Calculated properties

Q: What does EAM (force field) give for Al<sub>6</sub>CuTi [P4/mmm]?
A: The shear modulus (Hill average) is 31.54 GPa, the Young's modulus (Hill average) is 83.46 GPa, the elastic constant C11 is 110.8 GPa, the elastic constant C12 is 64.12 GPa, the elastic constant C13 is 63.49 GPa and the elastic constant C33 is 104.1 GPa.

Q: What does DFT-HSE06 give for Ga2Se2Te [I41md] (-4.5% biaxial strain in the (110) plane)?
A: The volume is 28 Å³/atom.
As measured, unstrained Ga2Se2Te (I41md) has a volume of 28.26 Å³/atom (diffraction).

Task: estimate the GFN1-xTB (tight binding) result for GaN (+6.75% shear deformation between [1-100] and [11-20]).
Answer: lowest optical phonon at the zone centre (negative if imaginary) 96.52 cm⁻¹

Q: What does DFT-PBEsol give for ordered Ga<sub>1.5</sub>Al<sub>0.5</sub>NP [P3m1] (remark: doubtful: differences from other cells or methods may come from unequal k-meshes, smearings or other settings; without LO-TO splitting)?
A: The highest zone-center phonon frequency is 602 cm-1.

Q: What does vdW-DF3-opt2 give for two-layer pseudowollastonite (CaSiO<sub>3</sub>) (under uniaxial strain of +2.4% in the [001] direction)?
A: The computed band gap is 4.7 eV.

Q: What does HSE12 give for Pd<sub>3</sub>NiRu<sub>4</sub>Si<sub>4</sub> [I-42m]?
A: The density of states within about 0.4 eV of the Fermi level is 0.206 states/eV per atom, the spin polarisation near the Fermi level is -51.14 % and the largest spin moment on one atom is 1.468 μB.

Q: What does SevenNet-0 (machine-learned potential) give for FeLiBr<sub>4</sub> [I-4]?
A: The volume is 35 Å³/atom.

Task: estimate the DFT-r2SCAN result for Al2SSe2 [I41md].
Answer: lowest optical phonon at the zone centre (negative if imaginary) 68.30 cm⁻¹, mean lattice thermal conductivity at 300 K 4.946 W/(m K), lattice thermal conductivity across the c axis at 300 K 5.061 W/(m K) and mean lattice thermal conductivity at 300 K with a single isotope of each element 5.015 W/(m K)

Q: What does rVV10 give for SnAl<sub>2</sub>BaO<sub>6</sub> [P-3m1] (remark: without LO-TO splitting)?
A: The highest zone-center phonon frequency is 933 cm-1.

Q: What does PET-OMat-S (machine-learned potential) give for B2 NiMn [Pm-3m] (+1.6% uniaxial strain along [110])?
A: The energy relative to the unstrained cell is 1.265 meV/atom and the uniaxial stress, positive in tension is 2.202 GPa.

Q: What does MACE-MPA-0 (machine-learned potential) give for Sr4PbTe4Se [Cm]?
A: The transverse speed of sound in a polycrystal is 2.048 km/s and the elastic Debye temperature is 204.6 K.

Task: estimate the PET-OMAD-S (machine-learned potential) result for PtTa<sub>4</sub> [Fmmm].
Answer: bulk modulus 204 GPa

Q: What does DFT-r2SCAN give for Sr2PbSnO6 [P21/c] (at 12 GPa) (remark: without LO-TO splitting)?
A: The highest zone-center phonon frequency is 756 cm-1.

Q: What does DFT-r2SCAN give for YAl [Pm-3m]?
A: The Poisson's ratio (Hill average) is 0.253.

Q: What does DFT-HSE06 give for ordered In<sub>0.5</sub>Ga<sub>2.5</sub>BSb<sub>4</sub> [R3m] (-3% [11-20] uniaxial strain, lateral dimensions fixed)?
A: The energy relative to the unstrained cell is 7.988 meV/atom and the uniaxial stress, positive in tension is -3.351 GPa.

Q: What does DFT-PBEsol give for Cu<sub>4</sub>AlTa [F-43m]?
A: The density of states within about 0.2 eV of the Fermi level is 0.882 states/eV per atom.

Q: What does BEEF-vdW give for SnSr<sub>2</sub>S<sub>4</sub> [Ama2]?
A: The formation energy is -1.5 eV/atom.

Q: What does DFT-PBEsol give for Rh<sub>2</sub>YB<sub>2</sub>C [I4/mmm]?
A: The phonon-limited resistivity at 300 K is 17 μΩ cm.

Q: What does DFT-r2SCAN give for SrCaCd2Sn2 [P3m1]?
A: The density of states within about 0.2 eV of the Fermi level is 0.077 states/eV per atom, the shear modulus (Hill average) is 31.63 GPa, the Young's modulus (Hill average) is 76.63 GPa, the elastic constant C11 is 95.72 GPa, the elastic constant C12 is 36.58 GPa and the elastic constant C13 is 22.58 GPa.

Task: estimate the DFT-r2SCAN result for Sn2GePb9 [P3m1].
Answer: volume 39 Å³/atom

Q: What does MACE-MPA-0 (machine-learned potential) give for PdPt<sub>5</sub> [Cmmm]?
A: The formation energy is 0.0 eV/atom.

Q: What does SevenNet-l3i5 (machine-learned potential) give for MgCuAgSc [F-43m]?
A: The bulk modulus is 73 GPa.

Task: estimate the PET-OMAD-S (machine-learned potential) result for CsCl-type FeSi (at 12 gigapascals).
Answer: longitudinal speed of sound in a polycrystal 8.377 km/s, transverse speed of sound in a polycrystal 4.607 km/s and elastic Debye temperature 715.5 K
As measured, FeSi (P213) at ambient pressure has a Debye temperature of 680 K (single crystal, from elastic constants, from measured low-temperature elastic constants).

Task: estimate the DFT-PBEsol result for ordered Ba<sub>0.8</sub>Sr<sub>0.2</sub>O [I4/m].
Answer: formation energy -2.6 eV/atom

Task: estimate the DFT-r2SCAN result for AgZrCd [P6<sub>3</sub>/mmc].
Answer: volume 20 Å³/atom

Task: estimate the DFT-PBEsol result for ordered Mg<sub>0.2</sub>Hg<sub>0.6</sub>Zn<sub>0.2</sub>Te [R3m] (under uniaxial strain of -1.2% in the [11-20] direction) (remark: without LO-TO splitting).
Answer: highest zone-center phonon frequency 260 cm-1

Task: estimate the DFT-PBEsol result for PtK<sub>2</sub>SeS [C2/c].
Answer: mean electronic relative permittivity 5.886 and long-wavelength refractive index (mean over directions) 2.426

Q: What does DFT-PBEsol give for Al<sub>6</sub>Ga<sub>2</sub>Co [P-62m]?
A: The volume is 16 Å³/atom.

Task: estimate the DFT-HSE06 result for ordered Mg<sub>0.5</sub>Cd<sub>0.5</sub>Te [P-4m2] (-1.2% isotropic strain within the (001) plane).
Answer: volume 34 Å³/atom

Task: estimate the DFT-HSE06 result for MnO<sub>2</sub> [Pnnm].
Answer: net magnetic moment 0.0 μB/atom

Q: What does HSE06+D3(BJ) give for ordered Sb<sub>2</sub>S<sub>0.5</sub>Se<sub>1.5</sub>Te [R3m]?
A: The formation energy is -0.2 eV/atom.

Q: What does SCAN+rVV10 give for AuIn<sub>2</sub>ScO<sub>6</sub> [P-1]?
A: The volume is 12 Å³/atom.